Simulation summary

At the optB88-vdW level, α-K2Hg3Sn2S8 shows a unit cell dimension a of 19.744 Å, a length of lattice vector b of 10.018 Å and a lattice parameter c of 8.439 Å. Experiment gives it a = 19.563, b = 9.853, c = 8.467 Å (single crystal, single-crystal X-ray diffraction, on the paper's own axes).
According to DFT (PBEsol), Pr3Ga3Ge2O10S3 (P-62c) has a unit cell dimension a of 10.054 Å and a lattice parameter c of 7.363 Å.
According to LAK, perovskite BaZrS3 has a unit cell dimension a of 7.208 Å, a length of lattice vector b of 10.115 Å and a lattice parameter c of 7.089 Å. Experiment gives it a = 7.061, b = 9.977 Å (distorted perovskite, Pnma setting, powder XRD, on the paper's own axes).
According to hybrid DFT (HSE06), NdFeO3 (Pnma) has a unit cell dimension a of 5.615 Å, a length of lattice vector b of 7.762 Å and a lattice parameter c of 5.438 Å. Measurements on it find a = 5.59, b = 7.76, c = 5.45 Å (orthorhombic perovskite, 300 K, Pnma setting, neutron powder diffraction, on the paper's own axes).
According to r2SCAN+U, TmFeO3 (Pnma) has a unit cell dimension a of 5.558 Å, a length of lattice vector b of 7.574 Å and a lattice parameter c of 5.207 Å. When TmFeO3 (Pnma) is measured, a = 5.576, b = 7.584, c = 5.251 Å (diffraction, on the paper's own axes).
At the r2SCAN+D3 level, B19 TiPd shows a unit cell dimension a of 4.488 Å, a length of lattice vector b of 2.801 Å and a lattice parameter c of 4.840 Å. In experiments on TiPd (Pmma), a = 4.55 Å (powder, X-ray diffraction, on the paper's own axes).
At the optB86b-vdW level, C14 Laves phase TaFe2 shows a unit cell dimension a of 4.722 Å and a lattice parameter c of 7.792 Å. Experimentally, TaFe2 (P63/mmc) has a = 4.81, c = 7.86 Å (C14).
According to r2SCAN+D4, ZrSe3 (P21/m) has a unit cell dimension a of 5.451 Å, a length of lattice vector b of 3.768 Å, a lattice parameter c of 9.570 Å and an angle β between lattice vectors a and c of 97.51 degrees. As measured, it has a = 5.411, b = 3.749, c = 9.44 Å (on the paper's own axes).
According to optB88-vdW, LaCuOS (P4/nmm) has a unit cell dimension a of 3.996 Å and a lattice parameter c of 8.513 Å. As measured, it has a = 3.994, c = 8.521 Å.
At the MS2 level, RbPSe6 (Pca21) shows a unit cell dimension a of 12.018 Å, a length of lattice vector b of 6.993 Å and a lattice parameter c of 11.425 Å. As measured, it has a = 11.776, b = 6.858, c = 11.46 Å (293 K, diffraction, on the paper's own axes).
At the DFT (LDA) level, YGa2 (P6/mmm) shows a unit cell dimension a of 4.120 Å and a lattice parameter c of 3.985 Å. Measurements on it find a = 4.217, c = 4.111 Å (diffraction).
At the hybrid DFT (HSE06) level, zircon GdVO4 shows a unit cell dimension a of 7.222 Å and a lattice parameter c of 6.325 Å. As measured, GdVO4 (I41/amd) has a = 7.218, c = 6.356 Å (zircon, X-ray powder diffraction).
According to rev-vdW-DF2, Rb5Li6B11O22 (C2) has a unit cell dimension a of 11.651 Å, a length of lattice vector b of 7.139 Å, a lattice parameter c of 13.747 Å and an angle β between lattice vectors a and c of 106.70 degrees.
At the optB86b-vdW level, tetragonal Ru2Ge3 shows a unit cell dimension a of 5.749 Å and a lattice parameter c of 9.303 Å. When Ru2Ge3 (P-4c2) is measured, a = 5.67, c = 9.184 Å (diffraction).
At the vdW-DF-cx level, Heusler Pd2ZrIn shows a unit cell dimension a of 6.543 Å. In experiments on it, a = 6.536 Å (L2_1 Heusler, polycrystal, powder XRD).
According to HSE06+D3, TeCl4 (C2/c) has a unit cell dimension a of 16.782 Å, a length of lattice vector b of 10.406 Å, a lattice parameter c of 14.979 Å and an angle β between lattice vectors a and c of 116.83 degrees.
According to revTPSS, triclinic CuWO4 (P-1) has a unit cell dimension a of 4.739 Å, a length of lattice vector b of 4.885 Å, a lattice parameter c of 5.893 Å, a lattice angle α of 87.71 degrees, an angle β between lattice vectors a and c of 82.06 degrees and a unit-cell parameter γ of 86.95 degrees. Experiment gives CuWO4 (P-1) a = 4.71, b = 5.845, c = 4.888 Å (on the paper's own axes).
According to AM05, rock-salt RbCl (Fm-3m) has a unit cell dimension a of 6.660 Å. When it is measured, a = 6.581 Å (298 K).
According to vdW-DF2, ZnBr2 (I41/acd) has a unit cell dimension a of 11.658 Å and a lattice parameter c of 22.680 Å. Measurements on ZnBr2 (I41/acd) find a = 11.389, c = 21.773 Å (diffraction).
According to DFT (r2SCAN), MnP-type IrSi (Pnma) has a unit cell dimension a of 5.542 Å, a length of lattice vector b of 3.250 Å and a lattice parameter c of 6.272 Å. Experimentally, IrSi (Pnma) has a = 5.546 Å (powder, on the paper's own axes).
According to OFR2, marcasite-type RuAs2 (Pnnm) has a unit cell dimension a of 5.421 Å, a length of lattice vector b of 6.180 Å and a lattice parameter c of 2.984 Å. Measurements on it find a = 5.428, b = 6.183, c = 2.969 Å (diffraction, on the paper's own axes).
According to LAK, Fe3Si (Fm-3m) has a unit cell dimension a of 5.761 Å. In experiments on Fe3Si (Fm-3m), a = 5.64 Å.
According to r2SCAN0, BaEr2ZnO5 (Pnma) has a unit cell dimension a of 12.168 Å, a length of lattice vector b of 5.637 Å and a lattice parameter c of 6.973 Å. Measurements on BaEr2ZnO5 (Pnma) find a = 12.262, b = 5.681, c = 7.032 Å (diffraction, on the paper's own axes).
At the revPBE+D3 level, SnGeS3 (P21/c) shows a unit cell dimension a of 7.066 Å, a length of lattice vector b of 9.841 Å, a lattice parameter c of 6.866 Å and an angle β between lattice vectors a and c of 105.15 degrees. Measurements on it find b = 10.22, c = 6.873 Å (on the paper's own axes).